Relaxed structures from a DFT study of Rh on C's site in Si2CN4 (Aea2)

They can include metastable forms and reference structures, such as a clean host or a free molecule. Learned potentials proposed many of the starting structures, and made any amorphous part.

A periodic cell (C11N48RhSi24, charge -5), relaxed in r2SCAN with forces of up to 0.28 eV/Å left:
84
Lattice="10.9346 0 0 5.4673 -6.963 -7.2743 5.4673 6.963 -7.2743" pbc="T T T"
C 16.39 0.001 -14.383
Rh 10.519 -0.08 -12.49
C 19.627 0.12 -11.964
N 18.679 1.006 -11.858
N 19.57 -1.191 -11.826
N 14.001 -1.173 -11.728
C 13.819 0.025 -11.705
N 13.747 1.224 -11.6
C 10.837 0.092 -10.372
Si 10.418 -2.682 -9.81
N 10.837 -1.106 -9.767
Si 14.121 4.085 -9.772
Si 7.696 -4.13 -9.665
Si 13.099 -4.136 -9.717
Si 11.399 2.753 -9.745
Si 16.849 2.807 -9.679
Si 8.689 4.104 -9.723
Si 15.902 -2.919 -9.643
N 11.041 1.16 -9.607
N 16.355 -1.282 -9.408
C 16.447 -0.069 -9.425
N 16.541 1.134 -9.357
N 11.609 -3.719 -8.971
N 14.349 -3.211 -8.952
N 8.9 -3.106 -8.974
N 7.447 3.203 -8.952
N 15.631 3.778 -8.973
N 17.07 -3.958 -8.887
N 12.908 3.172 -8.942
N 10.186 3.768 -8.936
Si 11.443 -4.12 -7.316
Si 14.154 -2.871 -7.271
Si 8.8 -2.697 -7.31
Si 13.107 2.81 -7.288
Si 7.619 2.919 -7.267
Si 10.388 4.135 -7.28
Si 15.826 4.4 -7.285
N 10.988 -5.76 -7.155
Si 6.065 -4.227 -7.108
N 13.686 -1.249 -7.072
N 8.649 -1.016 -7.118
C 13.555 -0.048 -7.083
C 8.377 0.152 -7.096
N 16.148 5.976 -7.085
N 13.434 1.149 -7.018
N 8.123 1.326 -6.996
N 10.841 5.76 -7.036
N 7.538 -3.488 -6.553
N 15.67 -3.166 -6.553
N 6.103 3.188 -6.559
N 12.954 -3.865 -6.528
N 10.273 -3.157 -6.529
N 11.575 3.145 -6.507
N 14.313 3.731 -6.532
N 8.86 3.885 -6.509
N 6.226 -5.467 -5.976
Si 7.395 -4.385 -5.033
Si 4.856 -2.84 -4.859
Si 5.991 2.786 -4.908
Si 14.224 4.161 -4.871
Si 13.084 -4.323 -4.835
Si 10.318 -2.899 -4.823
Si 11.475 2.789 -4.827
Si 8.739 4.169 -4.813
N 4.956 -1.135 -4.665
C 5.429 -0.025 -4.698
N 5.899 1.088 -4.692
N 10.742 -1.241 -4.574
C 10.947 -0.056 -4.603
N 11.163 1.137 -4.581
N 8.807 -3.229 -4.151
N 11.569 -3.844 -4.093
N 3.352 -3.264 -4.11
N 7.494 3.206 -4.118
N 12.948 3.215 -4.064
N 4.714 3.535 -4.094
N 10.232 3.703 -4.058
N 6.156 -3.565 -4.05
N 8.223 -1.213 -2.295
C 8.122 -0.017 -2.258
N 2.882 -1.202 -2.238
C 2.776 0 -2.236
N 2.719 1.207 -2.215
N 7.989 1.19 -2.194

A periodic cell (C11N48RhSi24, charge -4, atomic moments summing to 0.8 μB), relaxed in r2SCAN with forces of up to 0.21 eV/Å left:
84
Lattice="10.9346 0 0 5.4673 -6.963 -7.2743 5.4673 6.963 -7.2743" pbc="T T T"
C 16.389 -0.005 -14.387
Rh 10.523 -0.005 -12.553
C 19.581 0.107 -12.007
N 19.608 -1.186 -11.893
N 18.671 1.004 -11.849
N 13.987 -1.165 -11.731
C 13.822 0.035 -11.723
N 13.752 1.235 -11.63
C 10.859 0.056 -10.392
Si 10.429 -2.708 -9.813
N 10.856 -1.125 -9.807
Si 11.399 2.766 -9.765
Si 14.118 4.089 -9.763
Si 7.698 -4.125 -9.662
Si 13.107 -4.139 -9.717
N 11.014 1.166 -9.71
Si 16.851 2.81 -9.673
Si 8.686 4.105 -9.721
Si 15.899 -2.906 -9.645
N 16.342 -1.268 -9.407
C 16.433 -0.057 -9.421
N 16.527 1.147 -9.351
N 11.615 -3.722 -8.969
N 8.909 -3.098 -8.98
N 15.638 3.798 -8.959
N 17.074 -3.939 -8.884
N 14.351 -3.213 -8.949
N 12.908 3.149 -8.949
N 7.445 3.205 -8.947
N 10.184 3.751 -8.937
Si 11.446 -4.131 -7.312
Si 14.15 -2.873 -7.271
Si 8.817 -2.689 -7.312
Si 13.089 2.786 -7.292
Si 7.628 2.911 -7.266
Si 10.385 4.133 -7.282
Si 15.82 4.313 -7.257
N 10.983 -5.765 -7.15
Si 6.066 -4.174 -7.112
N 13.648 -1.266 -7.066
N 8.683 -1.011 -7.127
C 13.527 -0.065 -7.081
C 8.397 0.153 -7.096
N 13.406 1.132 -7.023
N 8.137 1.325 -6.992
N 10.85 5.753 -7.046
N 5.239 5.884 -6.944
N 7.551 -3.476 -6.554
N 15.672 -3.135 -6.551
N 6.102 3.156 -6.556
N 12.963 -3.886 -6.528
N 10.283 -3.157 -6.527
N 11.568 3.139 -6.508
N 14.303 3.701 -6.531
N 8.855 3.892 -6.511
N 6.218 -5.43 -5.985
Si 7.427 -4.344 -5.023
Si 4.851 -2.818 -4.856
Si 6.002 2.771 -4.898
Si 14.22 4.137 -4.874
Si 13.079 -4.314 -4.834
Si 10.324 -2.89 -4.822
Si 11.467 2.791 -4.825
Si 8.738 4.178 -4.814
C 5.415 -0.02 -4.673
N 5.905 1.083 -4.662
N 10.746 -1.237 -4.561
N 4.92 -1.12 -4.642
C 10.95 -0.051 -4.592
N 11.167 1.141 -4.565
N 11.568 -3.842 -4.086
N 6.165 -3.537 -4.057
N 3.356 -3.278 -4.105
N 8.812 -3.223 -4.144
N 7.498 3.209 -4.116
N 12.943 3.23 -4.061
N 4.719 3.54 -4.104
N 10.232 3.714 -4.059
N 8.227 -1.217 -2.255
N 2.879 -1.2 -2.234
C 2.778 0.003 -2.236
C 8.121 -0.02 -2.241
N 2.713 1.21 -2.212
N 7.993 1.186 -2.189

A periodic cell (C11N48RhSi24, charge +1), relaxed in r2SCAN with forces of up to 0.22 eV/Å left:
84
Lattice="10.9346 0 0 5.4673 -6.963 -7.2743 5.4673 6.963 -7.2743" pbc="T T T"
C 16.4 0.002 -14.31
N 13.743 -1.175 -11.87
N 19.289 -1.194 -11.922
C 13.665 0.029 -11.867
C 19.172 0.008 -11.917
N 19.063 1.207 -11.866
N 13.588 1.236 -11.803
Si 13.1 -4.161 -9.705
Si 7.661 -4.112 -9.692
Si 10.408 -2.789 -9.697
Si 15.813 -2.793 -9.713
Si 17.009 2.694 -9.733
Si 11.453 2.848 -9.694
Si 14.267 4.12 -9.67
Si 8.715 4.183 -9.684
C 16.411 -0.054 -9.475
N 16.931 1.033 -9.486
N 10.732 -1.158 -9.421
N 15.895 -1.141 -9.405
C 10.964 0.026 -9.436
N 11.205 1.207 -9.387
N 11.619 -3.77 -8.938
N 17.119 -3.604 -8.947
N 14.361 -3.314 -8.925
N 8.909 -3.191 -8.943
N 7.51 3.207 -8.931
N 12.939 3.329 -8.939
N 15.674 3.451 -8.948
N 10.223 3.79 -8.941
N 5.692 5.382 -7.477
Si 11.458 -4.143 -7.26
Si 5.975 -3.948 -7.285
Si 8.737 -2.828 -7.268
Si 14.156 -2.803 -7.283
Si 7.73 2.761 -7.277
Si 13.108 2.833 -7.289
Si 15.908 3.798 -7.289
Si 10.391 4.154 -7.267
N 16.118 -5.494 -7.227
C 13.594 0.003 -7.163
N 13.66 -1.201 -7.143
C 8.288 -0.021 -7.077
N 8.293 1.184 -7.1
N 13.519 1.207 -7.145
N 11.087 -5.765 -7.015
N 8.292 -1.225 -6.993
N 10.792 5.769 -7.001
N 7.499 -3.796 -6.518
N 12.981 -3.795 -6.518
N 10.244 -3.173 -6.509
N 15.697 -3.014 -6.504
N 6.179 2.912 -6.486
N 11.612 3.179 -6.517
N 14.384 3.724 -6.518
N 8.868 3.808 -6.52
Si 14.216 4.143 -4.852
Si 8.716 4.174 -4.853
Si 7.664 -4.126 -4.831
Si 13.148 -4.149 -4.848
Si 4.917 -2.778 -4.805
Si 10.416 -2.803 -4.838
Si 6.001 2.763 -4.784
Si 11.461 2.829 -4.839
N 10.87 -1.196 -4.579
C 10.968 0.007 -4.595
N 5.359 -1.194 -4.45
N 11.063 1.209 -4.54
C 5.456 0.005 -4.437
N 5.566 1.202 -4.333
N 6.129 -3.799 -4.107
N 11.612 -3.829 -4.11
N 3.394 -3.14 -4.09
N 8.864 -3.085 -4.09
N 7.527 3.167 -4.094
N 12.992 3.176 -4.103
N 4.807 3.823 -4.11
N 10.241 3.821 -4.111
N 7.863 1.075 -2.28
N 2.932 -1.141 -2.153
C 8.32 -0.018 -2.162
C 2.669 0.033 -2.148
N 2.384 1.206 -2.077
N 8.903 -1.102 -1.924
Rh 10.346 -0.117 -0.487

A periodic cell (C11N48RhSi24, atomic moments summing to 0.8 μB), relaxed in r2SCAN with forces of up to 0.17 eV/Å left:
84
Lattice="10.9346 0 0 5.4673 -6.963 -7.2743 5.4673 6.963 -7.2743" pbc="T T T"
C 16.383 0.027 -14.321
Rh 10.339 -0.069 -13.52
N 19.707 -1.048 -12.117
C 13.707 0.036 -11.872
C 19.194 0.059 -11.936
N 13.903 -1.15 -11.846
N 13.535 1.229 -11.817
N 18.837 1.191 -11.783
Si 7.687 -4.078 -9.731
Si 13.179 -4.113 -9.706
Si 10.443 -2.826 -9.723
Si 15.886 -2.77 -9.723
Si 11.463 2.836 -9.711
Si 16.931 2.869 -9.717
Si 8.722 4.179 -9.706
Si 14.202 4.187 -9.7
N 10.799 -1.185 -9.533
N 16.262 -1.143 -9.49
C 10.949 0.011 -9.513
C 16.395 0.054 -9.511
N 16.534 1.25 -9.481
N 11.087 1.208 -9.441
N 17.127 -3.696 -8.967
N 8.926 -3.159 -8.964
N 14.378 -3.124 -8.954
N 7.513 3.199 -8.957
N 12.985 3.197 -8.973
N 10.242 3.813 -8.966
N 15.725 3.826 -8.955
N 11.66 -3.768 -8.949
Si 5.972 -4.081 -7.298
Si 11.479 -4.126 -7.277
Si 8.739 -2.825 -7.286
Si 14.203 -2.778 -7.278
Si 7.707 2.767 -7.295
Si 13.134 2.831 -7.302
Si 15.948 4.035 -7.259
Si 10.394 4.17 -7.291
N 16.239 -5.627 -7.182
C 8.286 -0.018 -7.092
C 13.603 0.009 -7.053
N 8.286 1.186 -7.141
N 11.071 -5.74 -7.006
N 8.3 -1.221 -6.993
N 13.703 -1.192 -7.003
N 13.487 1.206 -7.039
N 10.763 5.795 -7.018
N 7.52 -3.811 -6.552
N 6.149 2.895 -6.553
N 14.386 3.749 -6.556
N 5.787 5.44 -6.645
N 13.011 -3.801 -6.532
N 10.265 -3.139 -6.538
N 15.74 -3.036 -6.537
N 11.628 3.216 -6.544
N 8.877 3.804 -6.543
Si 7.67 -4.13 -4.863
Si 10.383 -2.75 -4.864
Si 11.494 2.887 -4.862
Si 8.738 4.185 -4.872
Si 14.282 4.16 -4.903
Si 13.104 -4.093 -4.848
Si 4.933 -2.793 -4.846
Si 6.052 2.751 -4.838
N 10.727 -1.115 -4.622
C 10.981 0.065 -4.624
N 11.245 1.241 -4.572
N 5.244 -1.189 -4.473
C 5.511 -0.017 -4.469
N 5.781 1.153 -4.38
N 6.147 -3.78 -4.117
N 11.608 -3.709 -4.113
N 3.42 -3.191 -4.105
N 8.873 -3.126 -4.114
N 7.542 3.217 -4.106
N 12.989 3.36 -4.114
N 4.808 3.723 -4.116
N 10.251 3.811 -4.119
C 2.728 0.044 -2.274
N 2.588 1.242 -2.315
N 2.876 -1.153 -2.2
C 8.234 0.039 -2.184
N 8.121 1.238 -2.175
N 8.333 -1.163 -2.14

A periodic cell (C11N48RhSi24, charge -1, atomic moments summing to 1.6 μB), relaxed in r2SCAN with forces of up to 0.24 eV/Å left:
84
Lattice="10.9346 0 0 5.4673 -6.963 -7.2743 5.4673 6.963 -7.2743" pbc="T T T"
C 16.412 -0.012 -14.31
N 19.277 -1.229 -11.934
C 13.655 0.008 -11.877
C 19.174 -0.027 -11.92
N 13.548 1.213 -11.853
N 13.783 -1.192 -11.827
N 19.053 1.17 -11.832
Si 13.124 -4.304 -9.696
Si 7.676 -4.106 -9.683
Si 10.44 -2.813 -9.705
Si 15.823 -2.841 -9.701
Si 16.988 2.698 -9.713
Si 11.461 2.854 -9.713
Si 8.717 4.171 -9.697
Si 14.272 4.155 -9.668
N 10.802 -1.177 -9.451
C 16.417 -0.074 -9.476
C 10.973 0.017 -9.479
N 16.917 1.023 -9.479
N 15.921 -1.173 -9.42
N 11.147 1.211 -9.444
N 12.947 3.285 -8.952
N 11.631 -3.802 -8.944
N 17.136 -3.636 -8.941
N 14.367 -3.35 -8.937
N 8.923 -3.162 -8.95
N 7.517 3.198 -8.942
N 15.683 3.47 -8.943
N 10.227 3.788 -8.946
Si 11.473 -4.163 -7.271
Si 5.973 -4.034 -7.264
Si 14.178 -2.853 -7.298
Si 8.759 -2.813 -7.269
Si 7.71 2.799 -7.276
Si 13.112 2.795 -7.304
Si 15.896 3.943 -7.292
Si 10.401 4.139 -7.267
N 13.611 -1.26 -7.169
C 13.545 -0.057 -7.195
N 13.452 1.145 -7.183
C 8.322 0.014 -7.075
N 8.283 1.218 -7.091
N 5.509 5.526 -7.106
N 11.049 -5.776 -6.99
N 5.34 -5.555 -7.04
N 8.381 -1.189 -7.003
N 10.835 5.75 -7.011
N 12.999 -3.844 -6.52
N 7.52 -3.746 -6.523
N 10.27 -3.179 -6.516
N 15.724 -2.972 -6.528
N 6.174 2.967 -6.519
N 11.608 3.145 -6.522
N 14.371 3.649 -6.513
N 8.876 3.822 -6.517
Si 7.672 -4.125 -4.853
Si 14.223 4.108 -4.87
Si 13.159 -4.186 -4.848
Si 4.922 -2.776 -4.832
Si 10.426 -2.838 -4.835
Si 6.01 2.771 -4.827
Si 11.47 2.805 -4.838
Si 8.711 4.146 -4.834
N 10.893 -1.227 -4.591
C 10.987 -0.024 -4.594
C 5.423 0.002 -4.468
N 5.515 1.2 -4.474
N 11.094 1.178 -4.546
N 5.307 -1.195 -4.39
N 11.624 -3.859 -4.109
N 6.143 -3.779 -4.12
N 3.405 -3.17 -4.1
N 8.885 -3.13 -4.095
N 7.528 3.128 -4.093
N 12.994 3.162 -4.097
N 4.81 3.799 -4.111
N 10.246 3.787 -4.109
N 7.778 0.974 -2.328
N 2.903 -1.158 -2.177
C 2.705 0.031 -2.162
N 2.517 1.222 -2.101
N 8.88 -1.164 -1.95
C 8.549 0.091 -1.848
Rh 10.147 -0.008 -0.629

A periodic cell (C11N48RhSi24, charge -2, atomic moments summing to 0.9 μB), relaxed in r2SCAN with forces of up to 0.30 eV/Å left:
84
Lattice="10.9346 0 0 5.4673 -6.963 -7.2743 5.4673 6.963 -7.2743" pbc="T T T"
C 16.423 0.012 -14.304
N 19.285 -1.206 -11.871
C 13.668 0.031 -11.871
C 19.159 -0.007 -11.9
N 13.844 -1.164 -11.834
N 13.522 1.23 -11.83
N 18.995 1.185 -11.826
Si 13.153 -4.296 -9.692
Si 7.674 -4.103 -9.676
Si 10.442 -2.81 -9.695
Si 15.84 -2.843 -9.69
Si 16.971 2.739 -9.704
Si 11.465 2.868 -9.71
Si 8.718 4.175 -9.694
Si 14.253 4.208 -9.651
C 16.442 -0.058 -9.483
C 10.957 0.026 -9.484
N 16.888 1.06 -9.485
N 11.116 1.222 -9.465
N 10.799 -1.17 -9.438
N 16.004 -1.179 -9.428
N 12.954 3.258 -8.953
N 11.641 -3.792 -8.941
N 17.127 -3.675 -8.927
N 14.366 -3.29 -8.934
N 8.92 -3.155 -8.941
N 7.522 3.199 -8.944
N 15.673 3.509 -8.941
N 10.229 3.799 -8.939
Si 11.488 -4.136 -7.266
Si 8.742 -2.815 -7.261
Si 14.188 -2.798 -7.295
Si 7.698 2.819 -7.272
Si 13.138 2.841 -7.295
Si 15.93 4.066 -7.305
Si 10.403 4.158 -7.265
Si 5.924 -4.055 -7.235
N 13.573 -1.216 -7.192
C 13.537 -0.011 -7.169
C 8.299 0.018 -7.066
N 8.249 1.222 -7.082
N 13.47 1.191 -7.103
N 5.614 5.59 -7.144
N 11.092 -5.755 -6.968
N 8.368 -1.185 -6.997
N 10.803 5.779 -7.017
N 5.148 -5.454 -6.812
N 7.505 -3.757 -6.522
N 13.005 -3.791 -6.512
N 10.262 -3.172 -6.511
N 15.742 -2.856 -6.539
N 6.169 3.009 -6.525
N 11.624 3.189 -6.517
N 14.389 3.714 -6.516
N 8.886 3.821 -6.512
Si 14.236 4.139 -4.869
Si 13.155 -4.162 -4.847
Si 7.66 -4.104 -4.844
Si 10.41 -2.821 -4.827
Si 4.92 -2.737 -4.833
Si 6.018 2.808 -4.837
Si 11.485 2.828 -4.839
Si 8.722 4.161 -4.831
N 10.864 -1.204 -4.592
C 10.984 -0.005 -4.603
N 11.126 1.194 -4.583
C 5.425 0.029 -4.452
N 5.554 1.222 -4.505
N 5.264 -1.161 -4.331
N 11.623 -3.824 -4.105
N 6.141 -3.734 -4.109
N 3.409 -3.162 -4.097
N 8.876 -3.113 -4.091
N 7.526 3.172 -4.086
N 13.003 3.186 -4.092
N 4.81 3.805 -4.096
N 10.253 3.788 -4.102
N 7.866 1.01 -2.343
N 2.893 -1.158 -2.175
C 2.713 0.033 -2.167
N 2.561 1.229 -2.121
N 8.75 -1.169 -1.888
C 8.635 0.132 -1.794
Rh 10.071 0.06 -0.446

A periodic cell (C11N48RhSi24, charge -2, atomic moments summing to 0.8 μB), relaxed in r2SCAN with forces of up to 0.22 eV/Å left:
84
Lattice="10.9346 0 0 5.4673 -6.963 -7.2743 5.4673 6.963 -7.2743" pbc="T T T"
C 16.349 0.069 -14.325
Rh 11.555 -0.289 -13.343
C 13.184 0.104 -12.278
N 13.27 -1.19 -12.069
N 13.786 1.168 -11.857
C 19.077 0.018 -11.764
N 18.792 1.195 -11.814
N 19.294 -1.159 -11.624
N 15.693 -2.932 -11.415
Si 7.703 -4.023 -9.808
Si 13.193 -4.156 -9.701
Si 10.455 -2.855 -9.729
Si 15.884 -2.709 -9.711
Si 11.457 2.79 -9.746
Si 16.951 2.929 -9.706
Si 14.183 4.127 -9.667
Si 8.767 4.21 -9.746
N 10.869 -1.218 -9.496
C 10.911 -0.013 -9.545
N 10.932 1.196 -9.521
N 16.606 1.291 -9.458
C 16.379 0.107 -9.444
N 16.155 -1.075 -9.347
N 17.135 -3.676 -8.995
N 8.943 -3.153 -8.955
N 14.391 -3.164 -8.954
N 12.976 3.083 -8.973
N 7.538 3.272 -8.973
N 10.278 3.832 -8.99
N 11.679 -3.787 -8.939
N 15.726 3.851 -8.915
Si 6.07 -4.158 -7.324
Si 11.479 -4.1 -7.262
Si 14.249 -2.862 -7.268
Si 8.768 -2.78 -7.291
Si 13.014 2.655 -7.295
Si 7.735 2.838 -7.316
Si 10.393 4.2 -7.306
N 12.96 0.957 -7.177
N 8.316 1.249 -7.188
Si 15.808 3.936 -7.178
C 13.452 -0.138 -7.072
C 8.326 0.045 -7.14
N 10.774 5.833 -7.057
N 5.79 -5.79 -7.037
N 10.987 -5.693 -6.996
N 8.346 -1.157 -7.043
N 13.911 -1.243 -6.911
N 15.763 -3.212 -6.553
N 6.209 2.984 -6.554
N 8.883 3.865 -6.554
N 13.011 -3.816 -6.526
N 7.571 -3.744 -6.54
N 10.301 -3.061 -6.525
N 11.579 3.238 -6.545
N 14.339 3.315 -6.519
N 4.705 5.294 -6.206
Si 14.457 4.324 -5.052
Si 7.769 -4.208 -4.869
Si 4.993 -2.89 -4.883
Si 8.637 4.299 -4.882
Si 13.132 -4.133 -4.839
Si 10.405 -2.678 -4.839
Si 6.08 2.736 -4.842
Si 11.482 3.015 -4.838
N 5.342 -1.265 -4.597
N 10.706 -1.02 -4.605
C 5.585 -0.086 -4.597
C 10.87 0.184 -4.588
N 5.84 1.088 -4.529
N 11.021 1.38 -4.517
N 13.018 3.349 -4.172
N 6.213 -3.838 -4.136
N 11.65 -3.62 -4.095
N 3.471 -3.214 -4.124
N 8.91 -3.121 -4.087
N 7.593 3.134 -4.105
N 4.828 3.631 -4.071
N 2.949 -1.112 -2.287
C 2.765 0.086 -2.318
N 2.589 1.276 -2.317
N 8.236 -1.231 -2.098
C 8.179 -0.025 -2.136
N 8.098 1.18 -2.12

A periodic cell (C11N48RhSi24, charge -2, atomic moments summing to 0.8 μB), relaxed in r2SCAN with forces of up to 0.29 eV/Å left:
84
Lattice="10.9346 0 0 5.4673 -6.963 -7.2743 5.4673 6.963 -7.2743" pbc="T T T"
C 16.398 -0.016 -14.336
Rh 10.391 0.086 -13.132
C 19.574 0.153 -12.191
N 19.649 -1.139 -12.117
C 13.756 0.031 -11.823
N 18.732 1.038 -11.791
N 13.669 1.232 -11.803
N 13.906 -1.166 -11.743
Si 13.14 -4.176 -9.716
Si 7.682 -4.12 -9.69
Si 15.872 -2.868 -9.677
Si 10.422 -2.85 -9.742
Si 11.413 2.831 -9.731
Si 16.883 2.784 -9.698
Si 8.681 4.131 -9.716
Si 14.137 4.084 -9.745
C 10.935 -0.02 -9.59
N 11.011 1.185 -9.567
N 10.87 -1.225 -9.544
N 16.295 -1.247 -9.434
C 16.424 -0.045 -9.44
N 16.551 1.151 -9.362
N 11.627 -3.817 -8.958
N 8.906 -3.134 -8.964
N 12.919 3.13 -8.953
N 15.643 3.729 -8.978
N 17.077 -3.862 -8.932
N 14.345 -3.211 -8.949
N 7.459 3.2 -8.948
N 10.19 3.766 -8.938
Si 11.46 -4.166 -7.278
Si 14.147 -2.854 -7.273
Si 8.812 -2.699 -7.302
Si 13.092 2.77 -7.285
Si 7.643 2.891 -7.269
Si 10.383 4.142 -7.27
Si 15.816 4.145 -7.294
Si 6.029 -4.061 -7.194
N 8.674 -1.024 -7.173
N 10.982 -5.776 -7.055
N 13.563 -1.277 -7.068
C 13.498 -0.074 -7.083
C 8.389 0.138 -7.096
N 5.329 5.74 -7.088
N 13.407 1.126 -7.043
N 8.148 1.311 -6.965
N 10.869 5.743 -7.029
N 15.687 -3.023 -6.552
N 12.986 -3.897 -6.531
N 7.534 -3.484 -6.542
N 10.286 -3.154 -6.532
N 6.115 3.129 -6.543
N 11.571 3.128 -6.525
N 14.321 3.672 -6.531
N 8.848 3.893 -6.519
N 6.018 -5.418 -6.219
Si 7.527 -4.219 -4.975
Si 6.014 2.783 -4.872
Si 14.221 4.172 -4.886
Si 13.093 -4.286 -4.836
Si 10.348 -2.86 -4.83
Si 4.848 -2.797 -4.847
Si 11.469 2.805 -4.836
Si 8.731 4.18 -4.824
C 5.426 -0.008 -4.579
C 10.947 -0.028 -4.573
N 5.828 1.127 -4.577
N 10.712 -1.21 -4.55
N 5.023 -1.141 -4.516
N 11.191 1.157 -4.542
N 11.577 -3.825 -4.099
N 6.129 -3.652 -4.077
N 3.36 -3.251 -4.101
N 8.818 -3.21 -4.139
N 7.509 3.201 -4.107
N 12.955 3.264 -4.082
N 4.761 3.655 -4.102
N 10.233 3.74 -4.085
N 2.874 -1.187 -2.207
N 8.246 -1.247 -2.195
C 2.758 0.013 -2.237
C 8.163 -0.046 -2.225
N 2.677 1.218 -2.237
N 8.063 1.16 -2.213

A periodic cell (C23N96RhSi48, charge -1, atomic moments summing to 1.6 μB), relaxed in r2SCAN:
168
Lattice="0 -13.9259 0 0 0 -14.5487 10.9346 -6.963 -7.2743" pbc="T T T"
N 10.843 -19.446 -21.32
N 10.247 -16.879 -21.099
Rh 10.183 -6.968 -20.561
C 8.488 -6.872 -19.492
Si 7.625 -18.218 -19.398
Si 10.34 -16.731 -19.392
Si 8.8 -9.792 -19.436
N 8.779 -8.115 -19.296
N 7.727 -5.951 -19.066
N 10.547 -15.112 -18.948
N 8.864 -17.241 -18.657
N 7.507 -10.659 -18.657
N 10.261 -10.296 -18.647
Si 8.697 -16.791 -17.004
Si 7.685 -11.104 -17.005
Si 4.949 -9.779 -16.99
Si 10.427 -9.827 -17.005
Si 5.966 -4.154 -16.976
N 8.296 -15.154 -16.782
C 8.18 -13.952 -16.819
N 8.06 -12.749 -16.804
N 10.818 -8.191 -16.788
N 5.347 -8.159 -16.737
C 5.449 -6.957 -16.738
N 5.536 -5.758 -16.662
N 7.484 -17.735 -16.222
N 10.217 -17.13 -16.237
N 6.168 -10.755 -16.24
N 8.914 -10.165 -16.231
N 3.432 -10.127 -16.24
N 4.774 -3.15 -16.227
Si 7.648 -18.079 -14.551
Si 10.381 -16.755 -14.568
Si 4.928 -16.728 -14.551
Si 6.014 -11.101 -14.561
Si 3.283 -9.76 -14.566
Si 8.755 -9.787 -14.564
Si 2.237 -4.154 -14.56
Si 0.496 -11.002 -14.523
C 2.865 -6.932 -14.353
N 5.344 -15.114 -14.278
N 10.753 -15.124 -14.32
C 5.493 -13.92 -14.312
N 5.654 -12.725 -14.284
N 8.387 -8.159 -14.311
N 2.946 -8.132 -14.302
C 8.207 -6.967 -14.322
N 8.031 -5.775 -14.269
N 2.804 -5.73 -14.346
N 0.065 -1.419 -14.139
N 6.136 -17.714 -13.801
N 8.87 -17.106 -13.808
N 2.046 -10.678 -13.815
N 7.529 -10.743 -13.81
N 4.793 -10.137 -13.814
N 10.264 -10.146 -13.803
N 0.693 -4.004 -13.82
N 3.405 -3.124 -13.802
Si 2.181 -11.075 -12.153
Si 8.72 -16.748 -12.13
Si 7.673 -11.098 -12.131
Si 4.931 -9.776 -12.136
Si 10.409 -9.785 -12.125
Si 0.587 -4.237 -12.122
Si 5.987 -4.138 -12.124
Si 3.269 -2.773 -12.125
N 8.354 -15.118 -11.874
C 2.742 -13.887 -11.892
C 8.196 -13.923 -11.899
N 2.564 -12.696 -11.888
N 8.039 -12.728 -11.867
N 5.311 -8.152 -11.87
N 10.777 -8.158 -11.868
C 5.461 -6.956 -11.891
N 2.948 -15.073 -11.818
C 0.005 -7.012 -11.753
N 0.402 -5.875 -11.751
N 5.613 -5.761 -11.849
N 7.506 -17.712 -11.38
N 10.233 -17.109 -11.38
N 0.68 -10.693 -11.391
N 6.153 -10.74 -11.391
N 3.415 -10.126 -11.387
N 8.893 -10.14 -11.378
N 2.071 -3.757 -11.375
N 4.786 -3.156 -11.378
Si 7.668 -18.089 -9.704
Si 10.385 -16.752 -9.699
Si 4.95 -16.735 -9.701
Si 0.512 -11.114 -9.731
Si 5.985 -11.098 -9.716
Si 3.248 -9.776 -9.712
Si 8.742 -9.801 -9.69
Si 2.232 -4.133 -9.704
N 10.742 -15.123 -9.456
C 5.463 -13.918 -9.477
N 0.149 -12.754 -9.511
N 5.588 -12.719 -9.466
C 2.753 -6.952 -9.468
C 8.209 -6.983 -9.467
N 8.036 -5.791 -9.475
C 0.012 -0.028 -9.544
N 5.336 -15.115 -9.428
N 2.867 -8.153 -9.428
N 8.367 -8.178 -9.419
N 2.645 -5.752 -9.444
N 6.155 -17.718 -8.956
N 7.498 -10.758 -8.966
N 2.026 -10.749 -8.966
N 10.242 -10.205 -8.954
N 4.765 -10.133 -8.962
N 8.877 -17.12 -8.95
N 0.715 -3.801 -8.948
N 3.436 -3.158 -8.948
Si 8.686 -16.759 -7.269
Si 7.643 -11.15 -7.295
Si 2.184 -11.101 -7.288
Si 10.426 -9.904 -7.255
Si 4.923 -9.781 -7.283
Si 5.993 -4.16 -7.28
Si 0.552 -4.149 -7.276
Si 3.283 -2.809 -7.273
C 8.03 -13.993 -7.084
N 7.935 -12.794 -7.082
C 0 -6.969 -7.057
C 5.418 -6.964 -7.054
N 5.506 -5.763 -7.058
N 8.092 -15.195 -7.032
N 2.89 -15.113 -7.004
C 2.726 -13.92 -7.042
N 2.56 -12.726 -7.019
N 5.309 -8.164 -6.999
N 0.18 -5.777 -7.009
N 7.524 -17.814 -6.533
N 6.136 -10.757 -6.544
N 0.671 -10.747 -6.533
N 8.893 -10.275 -6.535
N 3.402 -10.133 -6.537
N 2.066 -3.785 -6.529
N 4.802 -3.151 -6.527
Si 0.523 -11.103 -4.853
Si 6.011 -11.079 -4.861
Si 3.256 -9.779 -4.857
Si 2.22 -4.132 -4.851
Si 4.949 -16.726 -4.847
N 5.308 -15.096 -4.578
C 5.497 -13.905 -4.604
N 0.162 -12.732 -4.595
N 5.689 -12.714 -4.568
N 2.891 -8.15 -4.593
C 2.745 -6.953 -4.616
N 2.596 -5.758 -4.581
C 0.002 0 -4.62
N 6.134 -17.715 -4.097
N 2.035 -10.739 -4.103
N 4.77 -10.142 -4.115
N 0.699 -3.786 -4.111
N 3.421 -3.147 -4.108
Si 2.193 -11.09 -2.418
Si 0.548 -4.153 -2.435
Si 3.26 -2.792 -2.429
N 2.881 -15.098 -2.169
C 2.721 -13.905 -2.18
C 0.01 -6.973 -2.215
N 0.216 -5.788 -2.194
N 2.582 -12.708 -2.148
N 0.685 -10.718 -1.673
N 2.054 -3.775 -1.685
